With DD-r²SCANH, we obtain for Cd₂GeSiAs₄ in No. 82 (pressurized to 3 GPa) a calculated band gap of 1.2 eV.
With DFT-PBEsol, we obtain for KLi₂AsS₄ in No. 121 a C33 of 33.56 GPa, a C44 of 16.09 GPa, a Poisson's ratio (Voigt–Reuss–Hill average) of 0.270, a vL (polycrystal) of 4.556 km/s, a polycrystalline shear wave velocity of 2.559 km/s and a Debye temperature derived from elastic moduli of 303.5 K.
With DFT-r2SCAN, we obtain for HfZrCdAg in P4mm a N(E) within ~0.2 eV of EF of 0.371 states/eV per atom, a mean Fermi speed of 5.261 10⁵ m/s, a Drude plasma energy ħω_p averaged over directions of 3.980 eV, an intraband plasma frequency ωp (E ∥ ab) of 4.002 eV, a c-axis Drude plasma frequency of 3.936 eV and a (ρλ)_avg over directions of 19.17 10⁻¹⁶ Ω m².
Calculations on PdAg in No. 51 with DFT-PBEsol yield a N(E) within ~0.4 eV of EF of 0.644 states/eV per atom, a Drude plasma energy ħω_p averaged over directions of 5.919 eV and a (ρλ)_avg over directions of 10.37 10⁻¹⁶ Ω m².
Calculations on cubic AlAs with DFT (LDA) yield a calculated band gap of 1.4 eV. Measurements on AlAs (F-43m) find a band gap of 2.15 eV (zincblende, 298 K).
With r²SCAN+D3(BJ)-ATM, we obtain for CsP3 in I4/mcm (remark: without LO-TO splitting) a highest Γ-point phonon frequency of 827 cm-1.
With DFT-PBEsol, we obtain for Sn₃GeSe₈ in No. 5 a theoretical density of 4.964 g/cm3, an average distance from each atom to its closest neighbor of 2.474 angstrom, a unit-cell parameter a of 8.268 angstrom, a b of 10.37 angstrom, a unit-cell parameter c of 8.281 angstrom and a lattice angle β of the conventional cell of 90.04 degrees.
With SCAN0, we obtain for CsHS in No. 87 a calculated band gap of 5.5 eV.
Calculations on Ba₄Ge₃O₁₀ in No. 139 (+1.5% strain along [110], no Poisson relaxation) with DFT-HSE06 (remark: without LO-TO splitting) yield a highest Γ-point phonon frequency of 624 cm-1.
With DFT-r2SCAN, we obtain for L10 FePt (pressurized to 12 GPa) a volume of 13 A^3/atom. Experiment gives FePt (P4/mmm) at ambient pressure a volume of 13.80 Å³/atom (diffraction).
Calculations on Sc₂C in No. 227 with r²SCAN+SOC yield a volume of 18 A^3/atom.
With DFT-PBEsol, we obtain for CsK₃Ag₂As₂ in No. 6 a conduction-band effective mass of 0.29 m_0.
Calculations on TaRh2Ru in P4/mmm with OFR2 yield a N(E) within ~0.2 eV of EF of 0.781 states/eV per atom and a mean Fermi speed of 4.680 10⁵ m/s.
Calculations on Li₂Zn₃ in No. 164 with DFT-HSE06 yield a volume of 17 A^3/atom.
Calculations on Pb₂Cd₂SSe₃ in No. 160 with DFT-HSE06 yield a calculated band gap of 0.9 eV.
Calculations on Ru₂Si in No. 225 (pressurized to 4 GPa) with MS1 yield a volume of 14 A^3/atom.
With DFT-PBEsol, we obtain for Au₄BP in No. 123 a N(E) within ~0.2 eV of EF of 0.449 states/eV per atom, a Drude plasma energy ħω_p averaged over directions of 6.666 eV, an intraband plasma frequency ωp (E ∥ ab) of 6.476 eV, a c-axis Drude plasma frequency of 7.029 eV, a (ρλ)_avg over directions of 9.167 10⁻¹⁶ Ω m² and a basal-plane ρλ of 9.387 10⁻¹⁶ Ω m².
With PET-MAD-S 1.6 (machine-learned potential), we obtain for SnGe₆Si in No. 156 a lowest q = 0 optical phonon frequency ν_opt (minus sign if imaginary) of 42.76 cm-1.
With PET-OMAD-S (machine-learned potential), we obtain for Mg₂ScWO₆ in No. 146 a C44 of 88.34 GPa, a Poisson's ratio (Voigt–Reuss–Hill average) of 0.290, a vL (polycrystal) of 6.905 km/s, a polycrystalline shear wave velocity of 3.755 km/s and a Debye temperature derived from elastic moduli of 563.4 K.
With DFT-HSE06, we obtain for Ta₅Fe in No. 123 (biaxially strained by -1.2% in the (100) plane) a net magnetization of 0.1 μB per atom.
With DFT-HSE06, we obtain for TiO2(B) in C2/m a calculated min. direct gap of 4.549 eV. In the lab, TiO2 (anatase, I41/amd) shows a smallest direct gap of 3.5 eV.
With r²SCAN+SOC, we obtain for MgMnNi₄Au₂N₂ in No. 139 (remark: not the ground state) a net magnetization of 0.4 μB per atom.
Calculations on AgAsO₃ in No. 148 with DFT-PBEsol yield a calculated min. direct gap of 0.270 eV.
Calculations on VTiMo₂Te₈ in No. 25 with r²SCAN+rVV10 yield a lowest q = 0 optical phonon frequency ν_opt (minus sign if imaginary) of 23.22 cm-1.
Calculations on GaAg₃ in No. 187 with DFT-r2SCAN yield a ρ0λ along c of 12.21 10⁻¹⁶ Ω m².
With DD-RSH-CAM, we obtain for C₂Cl₄S₂ in No. 14 a calculated band gap of 5.9 eV.
Calculations on delta′-NbN with DFT (LDA) yield a volume of 10 A^3/atom. As measured, it has a volume of 10.55 Å³/atom (diffraction).
Calculations on ThSi2-type YSi2 in I41/amd (-3% uniaxial strain along [100]) with DFT-r2SCAN yield a volume of 19 A^3/atom. Experiment gives unstrained YSi2 (P6/mmm) a volume of 17.71 Å³/atom (diffraction).
Calculations on Pt4AlGa3 in Im-3m with DFT-PBEsol yield a N(E) within ~0.4 eV of EF of 0.415 states/eV per atom and a maximum zone-centre phonon frequency ω_max of the modelled cell of 237.0 cm-1.
Calculations on Ca2CuNiGe2 in P-4m2 with DFT-PBEsol yield a volume of 19 A^3/atom.
Calculations on GdAsO4 in I41/amd with SOGGA11 yield a net magnetization of 1.2 μB per atom.
With DFT-HSE06, we obtain for TiZrSn₂P₂ in No. 99 a volume of 20 A^3/atom.